According to SevenNet-0 (machine-learned potential), Sb substituting for Se in Se (P3121) (under -1% of biaxial strain in the (0001) plane, 1 in 27) (remark: doubtful: it relaxed to a cell whose proportions differ from the given one's by over 8%) has a substitution energy E_sub of -0.5 eV.
According to DFT-LDA, a two-dimensional crystal of platinum(IV) sulfide (P-3m1, trigonal) (1-layer) has a conduction band minimum below the vacuum level of 4.8 eV.
According to r2SCAN+rVV10, pyrite-type palladium diselenide has a DOS within ~0.4 eV of EF of 0.555 states/eV per atom.
At the MACE-MPA-0 (machine-learned potential) level, scheelite lanthanum orthoniobate shows a volume per atom of 15 Å³/atom. In experiments on LaNbO4 (C2/c), the volume is 13.95 Å³/atom (diffraction).
At the DFT (PBE) level, a neutral vacant oxygen site (VO) (next to 2 Pd) in Ba2PdO3 (Immm, orthorhombic) (30-site supercell) shows a DOS within ~0.4 eV of EF of 0.293 states/eV per atom.
According to DFT (PBEsol), a neutral cadmium-on-mercury antisite defect (CdHg) (site 2 of 3) in Cd2Hg3ZnTe6 (P3m1, trigonal) (36-atom supercell, elemental reference states) (remark: doubtful) has a defect formation energy of -0.4 eV.
At the DFT (PBE) level, the (0001) facet of hexagonal close-packed nickel (14.3 Å thick layer) shows a surface energy γ of 1.8 J m⁻². In the lab, Ni (Fm-3m) shows a mean surface energy of 1.73 J/m².
At the mBJ level, a neutral gallium-on-indium antisite defect (GaIn) (site 1 of 2) in In2AlGaO6 (Cm, monoclinic) (30-site supercell) shows a calculated largest spacing between adjacent energy levels near the Fermi level of 4.081 eV and a calculated E_gap (HOMO-LUMO) of 4.081 eV.
At the DFT (r2SCAN) level, the (001) surface of rock-salt PbSe (Fm-3m) (9.4 Å film) shows a conduction band minimum below the vacuum level of 3.5 eV. As measured, PbSe (Fm-3m) has an electron affinity of 4.2 eV.
At the PBE+D3(BJ) level, a neutral Zr vacancy in HfZrN2Cl2 (R3m) (24-atom cell) shows a mean radial displacement of the defect's first coordination shell (positive outward) of 0.122 angstrom and a maximum host-atom displacement Δr_max of 0.147 angstrom.
At the revPBE level, zinc-blende gallium(III) nitride shows a bulk modulus K of 175 GPa. When GaN (hexagonal, P63mc) is measured, the bulk modulus is 188 GPa.
At the TPSS level, A-type lanthanum(III) oxide (remark: doubtful: it includes the strain energy of another functional's geometry) shows a formation energy from the elements of -3.5 eV atom⁻¹. In the lab, it shows a formation enthalpy of -1793.7 kJ/mol, or -3.7181 eV/atom (A-type, 298 K).